Simulation summary

| formula | space group | case | functional | remark | result | measured |
|---|---|---|---|---|---|---|
| Mn3Fe3PtCo | #99 | +1.5% biaxial strain in the (001) plane, other dimensions held | DFT-r2SCAN | - | mean density of states in a window of roughly ±0.2 eV centred on EF 0.797 states/eV per atom; DOS spin polarization near EF -10.21 %; maximum local spin moment 3.192 μB | - |
| Mg2La3YO8 | #38 | - | DFT-PBEsol | - | orientationally averaged effective hole mass (harmonic average) 1.857 m_0 | - |
| TiS2 (titanium disulfide) | #194 | - | GFN1-xTB (tight binding) | doubtful: it relaxed to a cell whose proportions differ from the given one's by over 8% | average volume per atom 17 Å^3/atom | TiS2 (C2/m): volume 39.12 Å³/atom (diffraction) |
| SrMgSn2O6 | #146 | on the lattice of MgCdSn2O6 | DFT-r2SCAN | - | calculated Eg 3.2 eV | - |
| Mg2Zn2S3Te | #160 | - | DFT-PBEsol | - | average volume per atom 23 Å^3/atom | - |
| MnFeSn | #62 | - | DFT-HSE06 | - | mean density of states in a window of roughly ±0.4 eV centred on EF 0.315 states/eV per atom; DOS spin polarization near EF -21.67 %; maximum local spin moment 3.812 μB | - |
| BaYFe2O5 | P4/mmm | - | HLE17 | - | net magnetization 1.0 Bohr magnetons per atom | - |
| AgBi | #194 | - | vdW-DF-C09 | doubtful | mean density of states in a window of roughly ±0.2 eV centred on EF 0.409 states/eV per atom | - |
| Ga2PN | Pmc21 | - | DFT-HSE06 | - | transverse sound velocity vt of the polycrystalline aggregate 3.878 km/s; Debye temperature derived from elastic moduli 515.2 K | - |
| CS14 | R-3m | +1.5% biaxial strain in the (0001) plane | r2SCAN+D3(BJ) | - | orientationally averaged effective hole mass (harmonic average) 2.437 m_0; strain energy 0.731 meV per atom; avg. in-plane stress (+ = tension) 0.295 GPa | - |
| Ti3CoS6 | #148 | - | DFT-r2SCAN | - | mean density of states in a window of roughly ±0.4 eV centred on EF 0.506 states/eV per atom | - |
| Be3Zn3S4Te2 | #156 | -0.75% biaxial strain in the (0001) plane | PET-OMat-S (machine-learned potential) | - | strain energy 1.030 meV per atom; avg. in-plane stress (+ = tension) -1.109 GPa | - |
| USn | #166 | +2.4% uniaxial strain along [0001] | DFT-PBEsol | - | net magnetization 1.1 Bohr magnetons per atom | - |
| NaBeAs | #194 | -1% biaxial strain in the (10-10) plane | DFT-PBEsol | without LO-TO splitting | highest phonon wavenumber at q = 0 (without LO–TO splitting) 597 1/cm | - |
| Sc2O2Se | #71 | - | LAK | - | electron effective mass m* 1.53 m_0 | - |
| Fe3CuPtNi7 | #47 | - | PET-OMat-S (machine-learned potential) | - | average volume per atom 12 Å^3/atom | - |
| C2H4As4 | #9 | - | HSE06+D3(BJ) | doubtful | orientationally averaged effective hole mass (harmonic average) 1.084 m_0 | - |
| Nb (niobium) | #229 | - | DFT-HSE06 | - | calculated Eg 0.0 eV | band gap 0 eV (a metal, no gap) |
| Ag7Al | P-1 | - | DFT-PBEsol | - | lowest zone-centre optic mode frequency (negative when imaginary) 64.32 1/cm | - |
| C8H12O4 | #2 | at 2 GPa | HSE06+D3(BJ) | - | lowest zone-centre optic mode frequency (negative when imaginary) 91.37 1/cm | - |
| C16H11BrO | #14 | at 3 GPa | rVV10 | doubtful: the cell isn't fully relaxed | electron effective mass m* 4.38 m_0 | - |
| Y4Zn4AlPb | P4/m | - | DFT-HSE06 | - | average volume per atom 23 Å^3/atom | - |
| Mn2Ni3Ge | #194 | - | DFT (LDA) | - | net magnetization 1.4 Bohr magnetons per atom | - |
| Si5C | P2/m | -0.75% biaxial strain in the (001) plane | revTPSS | - | mean density of states in a window of roughly ±0.4 eV centred on EF 0.115 states/eV per atom | - |
| Cu3Au-type Ni3Sn | - | - | WC | - | compression modulus 189 GPa | - |
| Mn3FeV2Al2 | #69 | - | DFT-PBEsol | doubtful | net magnetization 0.4 Bohr magnetons per atom | - |
| Ag2InH5 | Cmcm | - | SOGGA | doubtful: it includes the strain energy of another functional's geometry | ΔEf 0.4 eV per atom | - |
| BaYb2NiO5 | #71 | - | DFT-HSE06 | 4f levels left out | calculated Eg 3.3 eV | - |
| Cr2FeGaN | #123 | - | DFT-r2SCAN | - | transverse sound velocity vt of the polycrystalline aggregate 2.931 km/s; Debye temperature derived from elastic moduli 425.2 K | - |
| Heusler MnNi2Sb | - | +2% uniaxial strain along [001], other dimensions held | DFT (LDA) | - | calculated Eg 0.0 eV | - |
| GaAlP2 | #156 | - | GFN1-xTB (tight binding) | - | average volume per atom 22 Å^3/atom | - |
| BaZrS3 | I4/mcm | - | DFT-HSE06 | - | ρ_calc 4.351 g/cm³; mean nearest-neighbor separation 2.663 Å; a-axis length 6.972 Å; lattice parameter c 10.20 Å; mean S-site bond distance (CN = 2) 2.533 Å | - |